{"compound": "orthorhombic WVGeSi₃", "space_group": "Amm2", "method": "WC", "density of states within about 0.2 eV of the Fermi level [states/eV per atom]": 0.339}
{"compound": "tetragonal PbSiAs₂", "space_group": "I4̄2d", "method": "AM05", "density of states within about 0.2 eV of the Fermi level [states/eV per atom]": 0.039}
{"compound": "tetragonal AgNiP", "space_group": "P4/nmm", "system": "constrained to the MgNiP lattice", "method": "SCAN", "density of states within about 0.2 eV of the Fermi level [states/eV per atom]": 0.662}
{"compound": "TiTaN2", "space_group": "Pmmn", "method": "r2SCAN+rVV10", "density of states within about 0.2 eV of the Fermi level [states/eV per atom]": 0.376}
{"compound": "tetragonal WMo₂", "space_group": "P4/mmm", "method": "MS2", "density of states within about 0.2 eV of the Fermi level [states/eV per atom]": 0.506}
{"compound": "tetragonal Hf₂MoAu", "space_group": "P4/mmm", "method": "DFT-PBEsol", "density of states within about 0.2 eV of the Fermi level [states/eV per atom]": 0.751, "mean Fermi velocity [10⁵ m/s]": 4.243, "shear modulus (Hill average) [GPa]": 55.51, "Young's modulus (Hill average) [GPa]": 149.8, "elastic constant C11 [GPa]": 249.6, "elastic constant C12 [GPa]": 138.3}
{"compound": "rhombohedral Ta₂Nb₂C₃", "space_group": "R3m", "method": "DFT-r2SCAN", "density of states within about 0.2 eV of the Fermi level [states/eV per atom]": 0.272}
{"compound": "cubic ScIr₃", "space_group": "Pm3̄m", "system": "constrained to the VIr₃ lattice", "method": "DFT-r2SCAN", "density of states within about 0.2 eV of the Fermi level [states/eV per atom]": 0.898, "mean Fermi velocity [10⁵ m/s]": 4.483}
{"compound": "CoInSi", "space_group": "P21/m", "system": "+1% biaxial strain in the (010) plane", "method": "vdW-DF3-opt2", "density of states within about 0.2 eV of the Fermi level [states/eV per atom]": 0.535}
{"compound": "tetragonal YZnGa₅", "space_group": "P4/mmm", "method": "DFT-PBEsol", "density of states within about 0.2 eV of the Fermi level [states/eV per atom]": 0.300, "shear modulus (Hill average) [GPa]": 28.46, "Young's modulus (Hill average) [GPa]": 75.22, "elastic constant C11 [GPa]": 100.9, "elastic constant C12 [GPa]": 45.08, "elastic constant C13 [GPa]": 58.26}
{"compound": "trigonal Ta₂Ti₃C₂N₃", "space_group": "P3m1", "method": "AM05", "density of states within about 0.2 eV of the Fermi level [states/eV per atom]": 0.841, "largest spin moment on one atom [μB]": 0.000}
{"compound": "cubic Gd₃AlC", "space_group": "Pm3̄m", "method": "DFT-PBEsol", "density of states within about 0.2 eV of the Fermi level [states/eV per atom]": 0.562, "spin polarisation near the Fermi level [%]": -17.81, "largest spin moment on one atom [μB]": 6.923}
{"compound": "hexagonal RbKHgP", "space_group": "P6₃mc", "method": "HISS", "density of states within about 0.2 eV of the Fermi level [states/eV per atom]": 0.604}
{"compound": "cubic Fe₅Al₃", "space_group": "Im3̄m", "method": "r2SCAN+rVV10", "density of states within about 0.2 eV of the Fermi level [states/eV per atom]": 0.782, "spin polarisation near the Fermi level [%]": -52.05, "largest spin moment on one atom [μB]": 2.754}
{"compound": "tetragonal RuNiAgAl₂", "space_group": "I4mm", "system": "(001)-plane biaxial strain: +1.5%", "method": "DFT-HSE06", "density of states within about 0.2 eV of the Fermi level [states/eV per atom]": 0.252}
{"compound": "tetragonal MgSc₃Ag₂", "space_group": "P4/mmm", "system": "constrained to the MgSc₃Pd₂ lattice", "method": "DFT-r2SCAN", "density of states within about 0.2 eV of the Fermi level [states/eV per atom]": 0.822}
{"compound": "SnGe3C2", "space_group": "P3m1", "system": "at 7.5 GPa", "method": "rSCAN", "density of states within about 0.2 eV of the Fermi level [states/eV per atom]": 0.132}
{"compound": "tetragonal BaCaSb₂N₂", "space_group": "P4̄m2", "method": "MS-PBEl", "remark": "doubtful", "density of states within about 0.2 eV of the Fermi level [states/eV per atom]": 0.381}
{"compound": "orthorhombic Ti₂Rh₂Co₃Ni", "space_group": "Fmmm", "system": "-1.2% strain applied along the [001] axis", "method": "rev-vdW-DF2", "density of states within about 0.2 eV of the Fermi level [states/eV per atom]": 1.134}
{"compound": "hexagonal TaTiGe", "space_group": "P6̄2m", "system": "constrained to the ZrTiGe lattice", "method": "TM", "remark": "doubtful: the average over energy may be far from the value at the Fermi level itself, and can even change the other way", "density of states within about 0.2 eV of the Fermi level [states/eV per atom]": 0.813}
{"compound": "rhombohedral BaCuInSn", "space_group": "R3m", "method": "DFT-r2SCAN", "density of states within about 0.2 eV of the Fermi level [states/eV per atom]": 0.429, "mean Fermi velocity [10⁵ m/s]": 4.330, "Drude plasma energy (mean over directions) [eV]": 3.175, "Drude plasma energy (in the basal plane) [eV]": 3.625, "Drude plasma energy (along c) [eV]": 1.992, "resistivity times mean free path, ρλ (mean over directions) [10⁻¹⁶ Ω m²]": 29.89}
{"compound": "RhAl3", "space_group": "Pm-3n", "method": "DFT (LDA)", "density of states within about 0.2 eV of the Fermi level [states/eV per atom]": 0.169, "shear modulus (Hill average) [GPa]": 94.56, "Young's modulus (Hill average) [GPa]": 234.7, "elastic constant C11 [GPa]": 300.5, "elastic constant C12 [GPa]": 76.44, "elastic constant C44 [GPa]": 84.43}
{"compound": "TaCo2Al", "space_group": "Fm-3m", "system": "-0.75% uniaxial strain along [110]", "method": "mBEEF", "density of states within about 0.2 eV of the Fermi level [states/eV per atom]": 0.204, "mean Fermi velocity [10⁵ m/s]": 4.947, "spin polarisation near the Fermi level [%]": 100, "largest spin moment on one atom [μB]": 1.146, "energy relative to the unstrained cell [meV/atom]": 0.733, "uniaxial stress, positive in tension [GPa]": -2.393, "lab value": "unstrained TaCo2Al (Fm-3m): ordered moment 0.75 μB (for Co)"}
{"compound": "hexagonal TiAs (titanium monoarsenide)", "space_group": "P6₃/mmc", "system": "at a pressure of 2.5 GPa", "method": "DFT-HSE06", "density of states within about 0.2 eV of the Fermi level [states/eV per atom]": 0.306}
{"compound": "RhNi2Zn3", "space_group": "P4/mmm", "method": "DFT (LDA)", "density of states within about 0.2 eV of the Fermi level [states/eV per atom]": 0.339}
{"compound": "Sr2NbO4", "space_group": "I4/mmm", "method": "DFT (LDA)", "density of states within about 0.2 eV of the Fermi level [states/eV per atom]": 0.410}
{"compound": "tetragonal PtNi₄", "space_group": "I4/m", "system": "-4.5% strain applied along the [110] axis", "method": "DFT-HSE06", "density of states within about 0.2 eV of the Fermi level [states/eV per atom]": 0.262, "spin polarisation near the Fermi level [%]": -17.80, "largest spin moment on one atom [μB]": 1.100, "energy relative to the unstrained cell [meV/atom]": 3.941, "uniaxial stress, positive in tension [GPa]": -2.988}
{"compound": "rhombohedral Ti₂GaN", "space_group": "R3̄m", "method": "DFT-HSE06", "density of states within about 0.2 eV of the Fermi level [states/eV per atom]": 0.291, "mean Fermi velocity [10⁵ m/s]": 4.328}
{"compound": "trigonal ZrPt₂S₂Te₄", "space_group": "P3m1", "system": "(0001)-plane biaxial strain: +1.5%", "method": "optB88-vdW", "density of states within about 0.2 eV of the Fermi level [states/eV per atom]": 0.476, "energy relative to the unstrained cell [meV/atom]": 4.186, "mean in-plane stress, positive in tension [GPa]": 1.678}
{"compound": "ZrFeNiSi2", "space_group": "I-4m2", "method": "optPBE-vdW", "density of states within about 0.2 eV of the Fermi level [states/eV per atom]": 0.625, "shear modulus (Hill average) [GPa]": 96.76, "Young's modulus (Hill average) [GPa]": 244.8, "elastic constant C11 [GPa]": 278.3, "elastic constant C12 [GPa]": 116.9, "elastic constant C13 [GPa]": 119.1}
{"compound": "Mg4NiRh", "space_group": "Cmmm", "system": "-2% biaxial strain in the (010) plane", "method": "DFT-HSE06", "density of states within about 0.2 eV of the Fermi level [states/eV per atom]": 0.233, "energy relative to the unstrained cell [meV/atom]": 5.568, "mean in-plane stress, positive in tension [GPa]": -2.853}
{"compound": "orthorhombic Ni₂Si (dinickel silicide)", "space_group": "Pmmn", "method": "DFT-r2SCAN", "density of states within about 0.2 eV of the Fermi level [states/eV per atom]": 0.384, "Drude plasma energy (mean over directions) [eV]": 4.298, "resistivity times mean free path, ρλ (mean over directions) [10⁻¹⁶ Ω m²]": 12.98, "lab value": "Ni2Si (Pnma): plasma energy 2.4 eV (optical)"}